Computed values

At the PBEsol0 level, cubic AlP (+2.4% isotropic strain within the (110) plane) shows a calculated lowest direct bandgap of 4.018 eV. Experimentally, unstrained AlP (F-43m) has a smallest direct gap of 3.6 eV (298 K). According to vdW-DF2, SrPbTi<sub>2</sub>O<sub>6</sub> (strontium lead titanium oxide) (I-42m) has a calculated lowest direct bandgap of 2.017 eV. According to revPBE+D3(BJ), quartz (SiO<sub>2</sub>) (P3<sub>1</sub>21) has a calculated lowest direct bandgap of 6.368 eV. As measured, SiO2 (P42/mnm) has an optical gap of 8.75 eV (single crystal, 290 K, optical absorption threshold). According to HSEsol, RbLaOSe (Pmm2) has a calculated lowest direct bandgap of 1.945 eV. At the r²SCAN+D3(BJ) level, AlBP2 (Pmm2) shows a calculated lowest direct bandgap of 0.895 eV. According to PBE, CsInCl2 (Cmcm) has a calculated lowest direct bandgap of 1.984 eV. According to PBEsol, CuSbC<sub>2</sub>O<sub>6</sub> (R-3) has a calculated lowest direct bandgap of 1.028 eV. At the PBE level, AgAlTe<sub>2</sub> (silver aluminum telluride) (I-42d) shows a calculated lowest direct bandgap of 1.169 eV. Experimentally, it has a band gap of 2.2 eV (chalcopyrite). At the rVV10 level, SrAl<sub>2</sub>HfO<sub>6</sub> (strontium aluminum hafnium oxide) (R32) (at 8 GPa) shows a calculated lowest direct bandgap of 3.911 eV. At the PBE level, BaSr<sub>2</sub>Ti<sub>3</sub>O<sub>9</sub> (barium strontium titanium oxide) (P-3m1) (+2% isotropic strain within the (11-20) plane) shows a calculated lowest direct bandgap of 1.904 eV. According to r²SCAN+D3(BJ), ordered Hf<sub>0.75</sub>Zr<sub>0.25</sub>Se<sub>2</sub> (C2/m) (-2% isotropic strain within the (100) plane) has a calculated lowest direct bandgap of 0.630 eV. According to LDA, wurtzite ZnS (under +2.4% shear between [11-20] and [1-100]) has a calculated lowest direct bandgap of 1.766 eV. In experiments on unstrained ZnS (2H, P63mc), the band gap is 3.91 eV (2 K, gap at Gamma). At the PBEsol level, Mg<sub>2</sub>HgSeTe<sub>2</sub> (I-4m2) shows a calculated lowest direct bandgap of 0.738 eV. According to PBE+D3(BJ), a sheet of ZnCl2 (-2% biaxial strain in its plane) has a calculated lowest direct bandgap of 4.765 eV. According to PBE0@PBE, CaMgSi<sub>2</sub>O<sub>6</sub> diopside (under uniaxial strain of +1.5% in the [010] direction, other dimensions fixed) has a calculated lowest direct bandgap of 7.430 eV. At the HSE06@PBE level, Al6PAs3Sb2 (Pmm2) (+1.2% uniaxial strain along [010]) shows a calculated lowest direct bandgap of 1.396 eV.